Computed values

1. LiGaC in P63/mmc: MACE-MPA-0 (machine-learned potential) bulk modulus 76 GPa
2. BrF5Li6 in P2/m, no. 10, under an applied pressure of 2 GPa: LDA calculated band gap 3.05 eV
3. moncheite (PtTe2): LDA volume 23.7 Å³/atom [experiment: volume 24.43 Å³/atom (diffraction)]
4. A-type Gd2O3: MACE-MPA-0 (machine-learned potential) (remark: without LO-TO splitting) highest zone-center phonon 451 cm-1 [experiment: Gd2O3 (Ia-3): highest zone-centre phonon 569 cm⁻¹ (powder, Raman)]